Computed values

crystal & symmetry & system & method & remark & ω$_{max}$(Γ) [1/cm] & experiment \\
\hline
cubic Li$_{3}$Ag & Fm$\bar{3}$m & biaxial ε$_{∥}$ = +2.4%, (001) plane & BLYP & without LO-TO splitting & 369 & - \\
rhombohedral Sc$_{2}$InAl$_{2}$N$_{5}$ & R$\bar{3}$m & - & PET-MAD-S 1.6 (machine-learned potential) & without LO-TO splitting & 728 & - \\
ZrPtS4 & C2/m & - & rVV10 & without LO-TO splitting & 330 & - \\
ZnTe & - & +2% biaxial (111) strain at constant perpendicular cell length & GGA-PBE & without LO-TO splitting & 161 & unstrained ZnTe (zinc blende, F-43m): highest zone-centre phonon 177 cm⁻¹ (single crystal, 300 K, off-resonance Raman) \\
tetragonal SnSi$_{4}$C$_{5}$ & I$\bar{4}$m2 & biaxial ε$_{∥}$ = +0.75%, (001) plane & GGA-PBE & without LO-TO splitting & 849 & - \\
TiN & - & - & GGA-PBEsol & without LO-TO splitting & 537 & - \\
orthorhombic In$_{3}$AsSb$_{2}$ & Imm2 & under 4 GPa pressure & GGA-PBEsol & without LO-TO splitting & 231 & - \\
Sr4GeBr4 & P-43m & on the lattice of Ca4GeBr4 & PET-OMat-S (machine-learned potential) & without LO-TO splitting & 194 & - \\
monoclinic CdHgCl$_{4}$ & C2/m & - & PBE+D3(BJ) & without LO-TO splitting & 218 & - \\
SnSi3 & P-3m1 & -1% biaxial strain in the (10-10) plane & GGA-PBEsol & without LO-TO splitting & 477 & - \\
monoclinic GdGaAl$_{2}$O$_{6}$ & Cm & - & SevenNet-0+D3(BJ) (machine-learned potential) & without LO-TO splitting & 791 & - \\
trigonal Cu$_{2}$GaAlO$_{4}$ & P$\bar{3}$m1 & - & MACE-MPA-0 (machine-learned potential) & without LO-TO splitting & 724 & - \\